Simulation summary

According to r2SCAN+rVV10, C7H5Br2NO2 (space group P-1) (-3% uniaxial strain along [001], other dimensions held) has a harmonic mean of the directional hole effective masses of 2.463 mₑ, a ΔE vs. the undeformed cell of 0.788 meV atom⁻¹ and an applied uniaxial stress (σ > 0 for tension) of -0.774 GPa.
According to r²SCAN, LaPtGe2Si (space group I4mm) has a theoretical band gap of 0.00 eV.
At the HSE level, Al5 N3 O3 (space group Pmm2, orthorhombic) shows a theoretical minimum direct band gap of 5.184 eV.
According to PET-MAD-S 1.6+D3(BJ) (machine-learned potential), C4 F12 O5 Sb2 (space group C2/c, monoclinic) (remark: without LO-TO splitting) has a top zone-centre optical mode of 1617 cm^-1.
At the GGA-PBEsol level, AgBC4N4 (space group P-43m) shows a bulk elastic modulus of 42 GPa.
According to v2-sregTM, AgCS3 (space group R-3c) has a DOS within ~0.2 eV of E_F of 0.424 states/eV per atom.
At the HSE level, InGeP (space group R3m) shows an average volume per atom of 23.2 Å³ per atom.
According to r²SCAN, Hg3 Se2 Te1 (space group P31m, trigonal) (in the Cd3Se2Te lattice) has a theoretical band gap of 0.00 eV.
At the PBEsol+SOC level, Pd1 Pt5 Ta4 (space group P4/mmm, tetragonal) shows an average volume per atom of 15.7 Å³ per atom.
At the SevenNet-0 (machine-learned potential) level, Al1 Ba1 Co1 Zn1 (space group R3m, rhombohedral) shows a lowest optical phonon frequency at Γ (imaginary shown as negative) of 69.05 cm^-1.
According to LAK, PbMn2F6 (space group P-31m) (spins alternating (0001) planes) has a theoretical band gap of 2.90 eV.
According to r²SCAN, Ca1 S1 Se1 Y1 (space group P4mm, tetragonal) has an average volume per atom of 23.2 Å³ per atom.
At the r²SCAN level, Co1 O6 Pb2 W1 (space group C2/m, monoclinic) shows an a of 9.639 Å, a b of 5.665 Å, a length of lattice vector c of 5.733 Å, a ρ_calc of 9.895 g cm⁻³, a ⟨d_NN⟩ of 2.078 Å and a conventional unit cell angle β of 126.1 deg. In the lab, it shows b = 5.678 Å (250 K, neutron powder diffraction, on the paper's own axes).
According to PBE0, beta-BaCu2S2 (under +3.6% shear between [001] and [100]) has a theoretical minimum direct band gap of 1.543 eV. Experimentally, unstrained BaCu2S2 (α, Pnma) has a band gap of 2.3 eV.
At the HISS level, C10H12N4O5S (space group P1, triclinic) shows a theoretical band gap of 4.65 eV.
According to rMS-RPBEl, Cs4 O4 Ru1 (space group C2/m, monoclinic) (remark: doubtful: it includes the strain energy of another functional's geometry) has a ΔH_f of -1.01 eV/atom.
According to optPBE-vdW, Fe1 H6 Pb2 (space group Fm-3m, cubic) has an optical absorption threshold at 10 per micron of 2.358 eV, a R(589 nm) of 32.70 %, a real part of the complex refractive index at 589 nm of 3.650, an imaginary refractive index (589 nm) of 0.273, a real part of the complex refractive index at 193 nm of 1.143 and an imaginary refractive index (193 nm) of 2.612.
According to GGA-PBEsol, Br1 I5 Tl2 V1 (space group I4mm, tetragonal) (in the Cs2VI5Br lattice) (remark: doubtful: it relaxed to a cell whose proportions differ from the given one's by over 8%) has a net spin moment of 0.11 μB per atom.
At the vdW-DF-cx level, double perovskite La2ZnPtO6 (remark: doubtful) shows a conduction-band effective mass of 1.34 mₑ.
According to GGA-PBEsol, Ga1 La3 O9 Y2 (space group P3m1, trigonal) has a conduction-band effective mass of 0.87 mₑ.
According to r²SCAN, S5 Ta1 Te3 W3 (space group P3m1, trigonal) ((0001) biaxial strain, ε = -2.25%) has a DOS within ~0.4 eV of E_F of 0.221 states/eV per atom.
At the MS0 level, Co1 Hf1 Pt1 Zr1 (space group F-43m, cubic) shows a net spin moment of 0.33 μB per atom.
According to r²SCAN, NbWRuNi5 (space group Pmm2) has a ΔH_f of -0.08 eV/atom.
At the GGA-PBEsol level, Hf3TaAu8 (space group Immm) shows a ΔH_f of -0.42 eV/atom.
At the DFT-LDA level, Cs2AlH4F (space group P4/mmm) shows a theoretical band gap of 1.51 eV.
According to GGA-PBEsol, C1 N4 O1 Zr6 (space group C2, monoclinic) ((001) biaxial strain, ε = -3%) has a DOS within ~0.4 eV of E_F of 0.297 states/eV per atom, a ΔE vs. the undeformed cell of 31.25 meV atom⁻¹ and a mean in-plane stress (negative in compression) of -14.35 GPa.
According to SCAN0, Bi2 Cu2 O2 S1 Se1 (space group P4mm, tetragonal) has a theoretical minimum direct band gap of 2.262 eV. In experiments on BiCuOS0.5Se0.5 (alloy, P4/nmm), the band gap is 0.89 eV (infrared diffuse reflectance).
At the r²SCAN level, Ti5Ga (space group Cmmm) shows a Debye temperature from elastic wave velocities of 414.3 K.
At the WC level, Ag1 Au2 Sb1 (space group P4/mmm, tetragonal) shows a DOS within ~0.2 eV of E_F of 0.386 states/eV per atom.
At the HSE level, As2 Mn1 Mo1 (space group Pmn2_1, orthorhombic) (uudd state) shows a net spin moment of 0.00 μB per atom.
At the DFT-LDA level, MgZrIrIn (space group F-43m) shows a C44 of 104.7 GPa, a Poisson's ratio ν_H in the Hill approximation of 0.336, an isotropic aggregate V_P of 4.776 km s⁻¹, a transverse sound velocity v_t of the polycrystalline aggregate of 2.372 km s⁻¹ and a Debye temperature from elastic wave velocities of 306.9 K.
At the GGA-PBEsol level, Cd1 Co1 O2 (space group P4/mmm, tetragonal) shows a ΔH_f of -0.62 eV/atom.